barium zincate (space group P3_121, No. 152) | PBEsol+D3(BJ) | ΔHf: -2.19 eV/atom
K3H2F (space group Immm) | PBEsol | me*: 0.68 m_e
YMgAl4 (space group F-43m) | HSE06 | density of electronic states g(E) within roughly 0.2 eV on either side of the Fermi level: 0.528 states/eV per atom
Mg2CdHgS2Se2 (space group Pmm2), +3% biaxial strain in the (010) plane, other dimensions held | PET-MAD-S 1.6 (machine-learned potential) | strain energy per atom: 16.45 meV/atom | half-trace of the in-plane stress tensor (compression negative): 3.213 GPa
NiRuW2 (space group P4/mmm, No. 123) | HSE06 | elastic constant C13: 215.5 GPa | elastic constant C33: 497.5 GPa | elastic constant C44: 182.7 GPa | Hill-averaged Poisson ratio: 0.302
calcium orthostannate (space group Pbam, No. 55), -3% biaxial strain parallel to (001) | rigid-ion Morse (force field) | atomic volume: 12.7 Å^3/atom [experiment: unstrained Ca2SnO4 (Pbam): volume = 13.02 Å³/atom (diffraction)]
InSbSe3 (space group Cmc21) | r2SCAN+D3(BJ) | atomic volume: 26.7 Å^3/atom
AsAuBa2 (space group R-3m, No. 166) | PET-MAD-S 1.6+D3(BJ) (machine-learned potential) | GH: 17.90 GPa | Young's modulus (Voigt–Reuss–Hill average): 44.71 GPa | elastic constant C11: 57.26 GPa | elastic constant C12: 17.25 GPa | elastic constant C13: 20.65 GPa | elastic constant C33: 38.70 GPa
AuGaNi2 (space group P4/mmm, No. 123) | LDA | atomic volume: 12.4 Å^3/atom
SrCaS2 (space group R-3m), +3% biaxial strain in the (10-10) plane | SCAN+rVV10 | computed E_gap: 2.72 eV
N4VW3 (space group Pm, No. 6) | r2SCAN+SOC | density of electronic states g(E) within roughly 0.2 eV on either side of the Fermi level: 0.516 states/eV per atom
InLiPtTi (space group F-43m, No. 216) | r2SCAN | ΔHf: -0.76 eV/atom